Computed values

formula; symmetry; case; method; remark; result; lab value
SrScSb; I4/mmm; -; a learned potential, on slabs that it relaxed and DFT didn't; -; "⟨γ⟩_Wulff (MLIP-relaxed slabs, not DFT-relaxed) 0.70 J/m2; percentage area of the dominant form in the equilibrium habit, from slabs optimised with a machine-learned interatomic potential and not DFT 41 %; Wulff shape flatness (MLIP-relaxed slabs, no DFT relaxation) 1.77; elongation of the Wulff construction from slabs optimized with a machine learning interatomic potential but not with DFT 1; ECS sphericity from MLFF-relaxed slabs without DFT relaxation 0.87"; -
hexagonal Nd2ZrC2Se (10-12); P63/mmc; -; r2SCAN; -; E_surf 0.90 J/m2; -
Si: the Si(001) surface with 1 O, 1 Si and 1 H added, structure 53465f; -; -; PBEsol; -; energy relative to the initial configuration -0.33 eV; -
K2H2TeO5; C2/m; -; r2SCAN; -; "calculated density 3.33 g cm⁻³; atomization energy per atom 3.66 eV/atom"; -
NaBOTe; Cmc21; -; r2SCAN+rVV10; -; calculated energy band gap 1.93 eV; -
Ru: the Ru(0001) surface with 4 N added, structure a89674; -; -; PBEsol; -; energy relative to the initial configuration -1.19 eV; -
HfO2: polar orthorhombic HfO2 with 2 H added, in charge state +2, structure 683e0c; -; -; PBEsol; -; energy relative to the initial configuration -0.65 eV; -
rhombohedral Ir3Te2Se6; R-3; -; PBEsol; -; mean atomic volume 21.0 Å3/atom; -
LaRhGe; Pmmn; -; r2SCAN+rVV10; -; "calculated density 8.02 g cm⁻³; decomposition energy (negative if stable) 31 meV atom⁻¹; atomization energy per atom 5.66 eV/atom; DOS at E_F 0.47 per eV per atom"; -
MoTe2 doped to 10^19 cm⁻³ with niobium and grown at 700 °C with the anion chemical potential a fraction 0.7 of the way from the anion-poor to the anion-rich limit; -; -; r2SCAN; an upper limit; log10 of the compensating charge concentration in cm⁻³ 12; -
rhombohedral KAgBr3; R-3c; -; r2SCAN+rVV10; -; "calculated density 4.38 g cm⁻³; decomposition energy (negative if stable) 9 meV atom⁻¹; atomization energy per atom 2.71 eV/atom; DOS at E_F 0.26 per eV per atom"; -
orthorhombic NaIO3; Pnma; -; HSE06; -; calculated energy band gap 5.07 eV; -
tetragonal LiZn2AlSe4; I-4; -; r2SCAN; -; magnetic moment 0.00 μ_B/atom; -
tetragonal AcZrTa5W3; P4/nmm; -; r2SCAN; -; "calculated density 14.84 g cm⁻³; atomization energy per atom 7.27 eV/atom; DOS at E_F 0.867 per eV per atom"; -
tetragonal LaScSi; P4/nmm; -; PBE; -; "highest magnetic moment on any atom 0.28 μ_B; magnetic polarization J 0.18 T; magnitude of the spin polarization at the Fermi level 13 %; energy change from FM to the most stable non-FM ordering 4 meV per magnetic atom"; -
trigonal CaPbTeO6; P312; -; HSE06; -; calculated minimum vertical gap between the valence and conduction bands 3.60 eV; -
ScGa5(BO3)6; C2; -; r2SCAN; -; heat of formation -2.49 eV/atom; -
PdZrTe4; P2/m; -; r2SCAN+rVV10; -; heat of formation -0.58 eV/atom; -
In4AsP2Sb (ε = −1.3%); -; -; HSE with spin-orbit coupling, exact exchange interpolated by composition; -; min(E_X, E_L) − E_Γ 0.836 eV; -
orthorhombic LiMg2F5; Pmn21; -; r2SCAN; -; "calculated density 2.95 g cm⁻³; decomposition energy (negative if stable) 20 meV atom⁻¹; atomization energy per atom 4.82 eV/atom"; -
B2 VMn (110); -; -; r2SCAN; -; E_surf 2.24 J/m2; -
ScCu2Al; Fm-3m; (110) surface; r2SCAN+rVV10; -; workfunction 3.91 eV; -
chalcopyrite ZnSnAs2; I-42d; -; HSE06; -; calculated energy band gap 0.76 eV; band gap = 0.7 eV (polycrystal, thermal gap from Arrhenius slope of high-temperature conductivity)
hexagonal RbSb4O6I (11-20); P6/mmm; -; band alignment in G0W0 (on r2SCAN's bands); -; "G0W0 ionization potential 6.21 eV; depth of the G0W0 quasiparticle conduction band edge below the vacuum level 2.05 eV"; -
tetragonal TiP2; I4/mcm; -; PBEsol; -; mean atomic volume 14.6 Å3/atom; -
tetragonal AcPt2Pb2; P4/nmm; -; r2SCAN; -; magnetic moment 0.00 μ_B/atom; -
Ca3AsBr3; Pm-3m; -; r2SCAN+rVV10; -; magnetic moment 0.00 μ_B/atom; -
SrSiF6; R-3m; -; r2SCAN; -; heat of formation -3.81 eV/atom; -
C15b Laves phase MgCu4Sn; -; -; r2SCAN; -; mean atomic volume 14.2 Å3/atom; -
Cu3Ga on Ir on Ru(0001) at a strain of −1%, a temperature of 300 °C and a pressure of 10000 Pa; -; -; RPBE; counted from water less hydrogen; ΔE_O 0.92 eV; -
CsLuO2; P63/mmc; -; r2SCAN+rVV10; -; "calculated density 8.12 g cm⁻³; atomization energy per atom 5.72 eV/atom"; CsLuO2 (phase not stated): density = 7.8 g/cm³
hexagonal YH3 (0001); P63/mmc; -; r2SCAN+rVV10; -; workfunction 4.35 eV; -